Benchmark for NaAgC2 (P4/mmm)

Highest zone-center phonon (calculated without LO-TO splitting)
- calculated, PET-MAD-S 1.6 (machine-learned potential): 2018 cm⁻¹
- calculated, vdW-DF2: 1964 cm⁻¹
- calculated, DFT (LDA): 2006 cm⁻¹
- calculated, optB86b-vdW: 1974 cm⁻¹
- calculated, DFT-PBEsol: 1987 cm⁻¹
- calculated, MACE-MPA-0 (machine-learned potential): 1930 cm⁻¹
- calculated, PBE0: 2059 cm⁻¹
- calculated, PET-OMAD-S (machine-learned potential): 1976 cm⁻¹
- measured: 1965 cm⁻¹ (powder, Raman)